Compound; Symmetry; System; Method; Result; experimental value
Pb4 S1 Se1 Te2; R3m, No. 160; -; PBEsol; Debye temperature from elastic constants 198.5 K; -
Ag1 C1 N1 S1; R3m, No. 160; +0.5% uniaxial strain along [1-100]; PBEsol; calculated energy band gap 2.12 eV; Ag1 C1 N1 S1 (C2/c): band gap = 3.4 eV (powder, nanostructure, diffuse reflectance)
Al2 S1 Te2; P1, No. 1; -; r²SCAN; atomic volume 28.6 Å³/atom; -
Ga2 Ir1 Lu1 Ru1; I4̄m2, No. 119; -; SOGGA; density of states within about 0.2 eV of the Fermi energy 0.511 states/eV per atom; -
Hf3S4Te2; C2/m; -2% biaxial strain in the (100) plane; HISS; density of states within about 0.2 eV of the Fermi energy 0.059 states/eV per atom; -
Zn2Al3GaO8; R-3m; -; PBEsol; electron band mass 0.32 m_0; -
ZrSiC2; P3m1; -; PBEsol; "elastic constant C33 224.5 GPa; elastic constant C44 33.37 GPa; ν_VRH 0.355; longitudinal sound speed in the polycrystalline material 7.212 km s⁻¹; shear sound speed (polycrystalline) 3.417 km s⁻¹; Debye temperature from elastic constants 485.0 K"; -
Hf4 Si4 Ta1 W3; I4̄2m, No. 121; -2.25% biaxial strain in the (001) plane, other dimensions held; r²SCAN; calculated energy band gap 0.00 eV; -